DFT results

[r2SCAN+D3(BJ)] 3R-TaS2, -1% biaxial strain in the (0001) plane: lowest zone-centre optic mode frequency (negative when imaginary) = 237.0 1/cm
[WC] SrZn2Al2 in P4/mmm, #123: lowest zone-centre optic mode frequency (negative when imaginary) = 136.0 1/cm
[DFT-PBEsol] GaP in I4mm, #107: N(E) within ~0.2 eV of EF = 0.366 states/eV per atom, Fermi velocity averaged over the Fermi surface = 8.456 10⁵ m/s, direction-averaged ωp = 6.759 eV, Drude ħω_p (ab-plane component) = 7.854 eV, Drude plasma frequency for light polarized along c = 3.699 eV, orientation-averaged ρλ product = 10.71 10⁻¹⁶ Ω m²
[PET-OMat-S (machine-learned potential)] Heusler ZrPd2In: volume = 18 Å³/atom
[r2SCAN+SOC] TaNb5N6 in P-6m2, #187: heat of formation = -1.3 eV per atom
[PBE0+SOC] SrZrBi2O8 in C2/m, #12: theoretical band-gap energy = 2.5 eV
[r2SCAN+rVV10] 1T-MnO2 in P-3m1, #164 (remark: without LO-TO splitting): maximum zone-center phonon frequency (no LO-TO splitting) = 619 1/cm; vs experiment: MnO2 (lambda, delithiated spinel, Fd-3m): highest zone-centre phonon = 640 cm⁻¹ (powder, ex situ Raman mapping)
[DFT-PBEsol] ZnPbHgSnS4 in Pmm2, #25: heat of formation = -0.4 eV per atom
[DFT-PBEsol] LaBrClI in Pm, #6, +1.12% shear strain between [100] and [010]: elastic strain energy = 0.264 meV atom⁻¹, shearing stress (τ) = 0.246 GPa
[DFT-PBEsol] Cd4ZnS5 in I-4m2, #119: bulk modulus B0 = 64 GPa
[DFT-HSE06] NiAs-type BaO: theoretical band-gap energy = 3.8 eV; vs experiment: BaO (Fm-3m): band gap = 3.9 eV
[DFT-PBEsol] BaAlGaTe4 in P-42m, #111 (remark: doubtful): average high-frequency dielectric constant = 8.258, isotropically averaged refractive index n(λ → ∞) = 2.874
[DFT-r2SCAN] TiRhAs in F-43m: heat of formation = -1.0 eV per atom
[DFT-PBEsol] Ca2Ga4Se5S3 in P1, #1: average high-frequency dielectric constant = 6.913, isotropically averaged refractive index n(λ → ∞) = 2.629
[SOGGA11] CaSnTe2 in P4/mmm, #123: single-crystal elastic constant C44 = 9.13 GPa, ν_VRH = 0.290, aggregate compressional wave velocity VP = 3.798 km s⁻¹, polycrystalline transverse sound velocity = 2.066 km s⁻¹, elastic Debye temperature θD = 217.0 K
[HSE06+D3(BJ)] BiOI in C2/m, #12: theoretical minimum vertical band gap = 2.032 eV; vs experiment: BiOI (P4/nmm): smallest direct gap = 1.94 eV (298 K, optical absorption)
[rev-vdW-DF2] monoclinic InSe: volume = 27 Å³/atom
[DFT-r2SCAN] CuAt in F-43m, #216: theoretical band-gap energy = 0.5 eV
[DFT-PBEsol] Mg2Zn3O5 in Cm, #8 (remark: doubtful): hole effective mass (harmonic mean over directions) = 0.719 m0
[PBEsol+DMFT] Co2RuSi2 in I4/mmm, #139, -1% biaxial strain in the (001) plane: theoretical band-gap energy = 0.0 eV
[DFT-PBEsol] MgScSe2 in R-3m, #166: volume = 20 Å³/atom
[PET-OMat-S+D3(BJ) (machine-learned potential)] Hg2Te2Se3S in Cm, #8, -0.75% biaxial strain in the (001) plane: volume = 26 Å³/atom
[DFT (LDA)] Cu2TlAlTe4 in I-42m, #121 (remark: doubtful: it includes the strain energy of another functional's geometry): heat of formation = -0.2 eV per atom
[DFT-PBEsol] Cs2Li2PtO4 in C2/m, #12 (remark: without LO-TO splitting): maximum zone-center phonon frequency (no LO-TO splitting) = 704 1/cm